r2SCAN+D4 predicts that tetragonal barium carbide has a lattice constant a of 4.363 Å and a lattice constant c of 7.229 Å. Experimentally, it has a = 4.39, c = 7.05 Å. LAK gives TiP-type molybdenum monocarbide an isotropic shear modulus of 134 GPa, an isotropic Young's modulus of 354 GPa, an isotropic Poisson's ratio of 0.322, an elastic constant C11 of 522 GPa, an elastic constant C12 of 157 GPa and an elastic constant C13 of 289 GPa. Experimentally, MoC (hexagonal) has a Poisson's ratio of 0.204. HSE06, corrected for spin-orbit coupling predicts that CdCl2-type NiI2 (R-3m) has a formation energy of -0.61 eV/atom. As measured, NiI2 (R-3m) has a formation enthalpy of -86 kJ/mol (298 K). r2SCAN meta-GGA predicts that B1 rubidium chloride (on the r2SCAN+rVV10 structure) has an electronic permittivity of 2.28. Measurements on it find an electronic permittivity of 2.19. r2SCAN meta-GGA gives tetragonal yttrium lithium fluoride (LiYF4) (I41/a, No. 88) an elastic constant C33 of 171 GPa, an elastic constant C44 of 40.6 GPa and an elastic constant C66 of 23.3 GPa. When it is measured, the C33 is 156 GPa (ultrasonic), the C44 is 40.9 GPa (tetragonal, single crystal, 298 K) and the C66 is 17.7 GPa (single crystal). r2SCAN meta-GGA gives 1T-zirconium disulfide a static dielectric constant of 29.9. Measurements on ZrS2 (P-3m1) find a static permittivity of 34.5 (CdI2 type, in the basal plane, 298 K, infrared reflectance). SCAN predicts that PrH2 (Fm-3m) has a formation energy of -0.72 eV/atom. In experiments on it, the formation enthalpy is -208 kJ/mol. SCAN gives β-gallium(III) selenide (Cc, No. 9) a lattice constant a of 6.717 Å, a lattice constant b of 11.789 Å, a lattice constant c of 6.682 Å and a cell angle β of 108.61 degrees. As measured, Ga2Se3 (Cc) has a = 6.66 Å (diffraction structure determination, on the paper's own axes).